{"compound": "La2AuAl7", "space_group": "P-4m2", "method": "PBEsol", "bulk modulus [GPa]": 81}
{"compound": "Ti4MoPd3", "space_group": "P4/mmm", "method": "PET-MAD-S 1.6 (machine-learned potential)", "lowest optical phonon at the zone centre (negative if imaginary) [cm⁻¹]": 66.72}
{"compound": "MgIr2Ga", "space_group": "P4/mmm", "method": "PBEsol", "volume [Å³ per atom]": 14}
{"compound": "YMnPb", "space_group": "P63/mmc", "method": "MS-PBEl", "magnetic moment [μB per atom]": 1.3}
{"compound": "HfPt4Se9Te", "space_group": "P3m1", "method": "r2SCAN+rVV10", "remark": "doubtful: two programs disagree under rVV10", "lattice constant c [Å]": 27.66}
{"compound": "gamma′-tetracobalt nitride", "system": "+2% strain along the [111] axis, no transverse cell relaxation", "method": "r²SCAN", "magnetic moment [μB per atom]": 1.4}
{"compound": "ordered In0.5Al0.5Sb", "space_group": "R3m", "method": "r²SCAN", "volume [Å³ per atom]": 32}
{"compound": "Y3IrZn2Al3", "space_group": "P-62m", "method": "PBEsol", "density of states within about 0.2 eV of the Fermi level [states/eV per atom]": 0.938}
{"compound": "Li6YLuAs4", "space_group": "C2/m", "system": "+2% biaxial strain parallel to (100)", "method": "HSE06", "volume [Å³ per atom]": 18}
{"compound": "Zr5MoC2N4", "space_group": "P-6m2", "method": "PBEsol", "phonon-limited resistivity at 300 K [μΩ cm]": 45}
{"compound": "Ba2RuZnO6", "space_group": "Fm-3m", "system": "+2% strain along the [111] axis, no transverse cell relaxation", "method": "CHGNet 0.3.0 (machine-learned potential)", "remark": "not the ground state", "energy relative to the unstrained cell [meV/atom]": 3.005, "uniaxial stress, positive in tension [GPa]": 3.394}
{"compound": "CdZn3Si2O8", "space_group": "R-3m", "method": "BLYP", "hole mass (harmonic mean over directions) [m_e]": 1.156}
{"compound": "In5Ge", "space_group": "P2/m", "method": "PBEsol", "volume [Å³ per atom]": 24}
{"compound": "half-Heusler NbIrGe", "space_group": "F-43m", "method": "r²SCAN", "volume [Å³ per atom]": 18, "experiment": "NbIrGe (Pnma): volume = 15.52 Å³/atom (diffraction)"}
{"compound": "VGe2W3", "space_group": "P4/mmm", "method": "MACE-MPA-0 (machine-learned potential)", "bulk modulus [GPa]": 217}
{"compound": "ordered Hf0.5Ti0.5O2", "space_group": "I41md", "method": "r²SCAN", "lowest optical phonon at the zone centre (negative if imaginary) [cm⁻¹]": 56.92}
{"compound": "CaMgRh2N2", "space_group": "Fmmm", "method": "HISS", "calculated band gap [eV]": 0.0}
{"compound": "NbNi2Si2", "space_group": "I4/mmm", "system": "lattice parameters set to ZrNi2Si2 values", "method": "HSE06", "remark": "without LO-TO splitting", "highest zone-center phonon [cm⁻¹]": 507}
{"compound": "TaTiSi4", "space_group": "C2/m", "system": "lattice parameters set to ZrTiSi4 values", "method": "HISS", "calculated band gap [eV]": 0.0}
{"compound": "ordered Ga0.8Al0.2Sb", "space_group": "I-4m2", "method": "PET-OMAD-S (machine-learned potential)", "shear modulus (Hill average) [GPa]": 26.74, "Young's modulus (Hill average) [GPa]": 67.70, "elastic constant C11 [GPa]": 89.11, "elastic constant C12 [GPa]": 19.01, "elastic constant C13 [GPa]": 36.45, "elastic constant C33 [GPa]": 71.85}
{"compound": "ZnGa2STe2Se", "space_group": "P1", "system": "-1.6% biaxial strain in the (100) plane", "method": "HSE06", "calculated band gap [eV]": 1.8}
{"compound": "Al5P2As2Sb", "space_group": "Imm2", "method": "PET-OMAD-S (machine-learned potential)", "elastic Debye temperature [K]": 378.0}
{"compound": "zirconium silicate (ZrSiO4)", "space_group": "I-4m2", "method": "r²SCAN", "volume [Å³ per atom]": 11, "experiment": "ZrSiO4 (I41/amd): volume = 10.97 Å³/atom (diffraction)"}
{"compound": "ordered Cu3Sn0.5Ge0.5", "space_group": "P-6m2", "method": "r²SCAN", "phonon-limited resistivity at 300 K [μΩ cm]": 8}
{"compound": "Au3Hg2In3Te8", "space_group": "P-4", "system": "lattice parameters set to Ag3Hg2In3Te8 values", "method": "r²SCAN", "lowest optical phonon at the zone centre (negative if imaginary) [cm⁻¹]": 10.08}
{"compound": "BeMn3Te4", "space_group": "P3m1", "method": "PBEsol+DMFT", "remark": "not the ground state", "largest lasting moment of a d shell in the paramagnet [μB]": 4.803, "largest instantaneous moment of a d shell [μB]": 4.823}
{"compound": "K2ScH5", "space_group": "P4/mmm", "method": "PBEsol", "volume [Å³ per atom]": 19}
{"compound": "PdPtIn2", "space_group": "Fm-3m", "method": "HSE06", "remark": "without LO-TO splitting", "highest zone-center phonon [cm⁻¹]": 146}
{"compound": "SrSnF6", "space_group": "R-3m", "method": "PBEsol", "lowest optical phonon at the zone centre (negative if imaginary) [cm⁻¹]": -57.68, "mean electronic relative permittivity": 2.400, "long-wavelength refractive index (mean over directions)": 1.549, "birefringence (extraordinary less ordinary index)": 0.039}
{"compound": "Zn4S3Se", "space_group": "Amm2", "method": "HSE06", "volume [Å³ per atom]": 21}
{"compound": "ordered HgSe0.2Te0.8", "space_group": "I-4", "method": "Stillinger-Weber (force field)", "remark": "without LO-TO splitting", "highest zone-center phonon [cm⁻¹]": 200}
{"compound": "scheelite-type YVO4", "space_group": "I41/a", "system": "-3% biaxial strain in the (100) plane", "method": "PBEsol", "remark": "without LO-TO splitting", "highest zone-center phonon [cm⁻¹]": 859, "experiment": "unstrained YVO4 (I41/a): highest zone-centre phonon = 828 cm⁻¹ (Raman scattering)"}